Calculations on silica (SiO2) (I4_1/amd, tetragonal) with SCAN yield a volume per atom of 8.5 A^3/atom. Experimentally, SiO2 (P3221) has a volume of 12.57 Å³/atom (diffraction).
Calculations on Ta2Cr3NbC6 (tantalum chromium niobium carbide) (Pmmm, orthorhombic) (+1.5% uniaxial strain along [010]) with PET-OMat-S (machine-learned potential) yield a volume per atom of 10.4 A^3/atom.
Calculations on CuFe2F6 (copper iron fluoride) (P4_2/mnm, tetragonal) with PBE+U yield a volume per atom of 12.4 A^3/atom.
Calculations on Ca3NiReSe7 (calcium nickel rhenium selenide) (I4mm, tetragonal) (at 3 GPa) with PBEsol yield a volume per atom of 21.5 A^3/atom.